DFT (PBEsol) run on La6Rh2CoPt (R3), neutral Rh vacancy (next to 1 Co and 6 La), 30-atom cell finished: mean density of states in a window of roughly ±0.4 eV centred on EF = 0.823 states/eV per atom
HSE06 hybrid DFT run on Cd6SSe2Te3 (P-4m2), V_Cd× (site 1 of 3), 24-atom supercell, referenced to the pure elements (remark: doubtful: the cell, or its vacuum, may be too small for this result) finished: formation energy = 2.6 eV
OFR2 run on Ir6CoGa5 (Immm), neutral Ir vacancy (8-fold site), 24-atom cell finished: mean density of states in a window of roughly ±0.4 eV centred on EF = 0.387 states/eV per atom, near-EF spin polarization = -12.26 %, total spin magnetic moment of the cell = 4.405 Bohr magnetons, maximum atom-resolved spin moment = 1.821 Bohr magnetons
mBEEF run on SiW(101) surface (P4/nmm), 11.0 Å slab finished: work function Φ = 4.9 eV
TPSS run on lanthanum scandium oxide(11-20) surface (P-6m2), 17.8 Å slab finished: computed min. direct gap = 1.673 eV; vs experiment: bulk LaScO3 (Pnma): band gap 6.0 eV (onset of optical conductivity)
DFT (PBEsol) run on Cu2Pd6V (C2/m) finished: volume per atom = 14 Å^3/atom
DFT (PBEsol) run on C2N2NbTi3 (Pm), V_Ti× (site 2 of 4), 32-atom supercell, referenced to the pure elements finished: formation energy = 4.8 eV
DFT (PBEsol) run on HfNZr2(010) surface (Immm), 10.9 Å slab finished: surface energy = 1.9 J/m²
DFT (PBEsol) run on lithium nitridovanadate (P42/nmc), Vac_Li× (next to 4 Li, 4 N and 2 V), 48-atom supercell, referenced to the pure elements finished: formation energy = 2.3 eV
r2SCAN meta-GGA run on Mo2Zn, (10-10) film, film thickness ~12 Å, {211}-oriented with respect to the parent cubic axes finished: mean density of states in a window of roughly ±0.2 eV centred on EF = 0.706 states/eV per atom
MS0 run on In9Mg2PbZr4 (P1), far configuration (remark: doubtful: it includes the strain energy of another functional's geometry) finished: pair interaction energy (negative = attractive) = -0.073 eV
PET-OMAD-S (machine-learned potential) run on Sb2SeY3 (P-3m1) finished: VRH shear modulus G = 35.09 GPa, Hill-averaged Young's modulus = 89.54 GPa, elastic constant C11 = 111.2 GPa, elastic constant C12 = 35.03 GPa, elastic constant C13 = 53.45 GPa, elastic constant C33 = 92.55 GPa
DFT-LDA run on GaGeV4 (P4/mmm) finished: mean density of states in a window of roughly ±0.4 eV centred on EF = 0.805 states/eV per atom
DFT (PBEsol) run on IrRh6Co7 (P3m1) finished: mean density of states in a window of roughly ±0.4 eV centred on EF = 1.257 states/eV per atom, near-EF spin polarization = -5.35 %, maximum atom-resolved spin moment = 1.814 Bohr magnetons
DFT (PBEsol) run on NiSiSr (P213) finished: Poisson's ratio (Voigt–Reuss–Hill average) = 0.312, isotropic aggregate VP = 5.002 km/s, aggregate shear-wave velocity VS = 2.612 km/s, Debye temperature ΘD from the average sound velocity = 319.4 K
PET-OMat-S (machine-learned potential) run on VWPd4 (P4/mmm), (101) surface, 10.6 Å film finished: surface energy = 2.0 J/m²
r2SCAN meta-GGA run on O4VZr (P2/c) finished: maximum atom-resolved spin moment = 0.828 Bohr magnetons
OFR2 run on Ni2Cu4Al9 (P-3m1), neutral Ni interstitial, 45-atom cell finished: mean density of states in a window of roughly ±0.4 eV centred on EF = 0.233 states/eV per atom
r2SCAN+rVV10 run on Co3Ni3Pd2(11-20) surface (R3m), 6.4 Å slab (remark: doubtful: it includes the strain energy of another functional's geometry) finished: surface energy = 2.3 J/m²
TASK run on gadolinium titanate pyrochlore finished: computed widest gap in the density of states around EF = 3.630 eV, computed HOMO-LUMO energy gap ΔEHL = 3.630 eV; vs experiment: band gap 3.5 eV (cubic pyrochlore)
vdW-DF-cx run on As3K2 (Fmmm), V_K× (8-fold site), 30-atom simulation cell, K-rich chemical potentials (remark: doubtful: it includes the strain energy of another functional's geometry) finished: formation energy = 2.1 eV
PET-OMat-S (machine-learned potential) run on Ac3IO4 (P4/mmm), Te_I, 1/4 substitution finished: substitution energy E_sub = 1.1 eV
HSE06+D3(BJ) run on GeSb4SnTe8 (Pm), sheet, 1 layer thick (remark: doubtful) finished: E_vac − E_CBM = 5.0 eV
HSE12s run on Co4Ge4Sn2Y(100) surface (I-42m), 9.8 Å slab finished: computed band gap = 0.0 eV
r2SCAN+rVV10 run on ordered MoS0.5Te1.5 (P-6m2), V_Mo× (site 2 of 3), 36-atom supercell finished: average displacement of first-nearest-neighbor atoms away from the defect site = -0.093 Å, maximum host-atom displacement = 0.117 Å
HSE06 hybrid DFT run on NPtSbSr2 (P4/mmm), Ca_Sr, 1/12 substitution finished: mean density of states in a window of roughly ±0.4 eV centred on EF = 0.160 states/eV per atom
BEEF-vdW run on Al2BiLaO6 (Imm2), Ti_Bi, 1/4 substitution finished: computed HOMO-LUMO energy gap ΔEHL = 0.618 eV
HSE06 hybrid DFT run on Sb6Ti6Zr(10-11) surface (P6/mmm), 12.9 Å slab finished: mean density of states in a window of roughly ±0.2 eV centred on EF = 0.467 states/eV per atom
DFT (PBEsol) run on La2SbTe3 (P4/nmm), (100) surface, 11.1 Å film finished: mean density of states in a window of roughly ±0.2 eV centred on EF = 0.455 states/eV per atom
DFT-LDA run on Sr2ScBiO6 (P21/c), Y substituting for Sr, 1 in 8 (remark: doubtful) finished: computed widest gap in the density of states around EF = 1.887 eV
r2SCAN meta-GGA run on TiIrSi (Pnma), Hf substituting for Ti, 12.5% Hf finished: mean density of states in a window of roughly ±0.4 eV centred on EF = 0.588 states/eV per atom
SevenNet-l3i5 (machine-learned potential) run on PdPt2Ti2 (P4/mbm), Ni_Pt, 1/12 substitution finished: substitution energy E_sub = 0.5 eV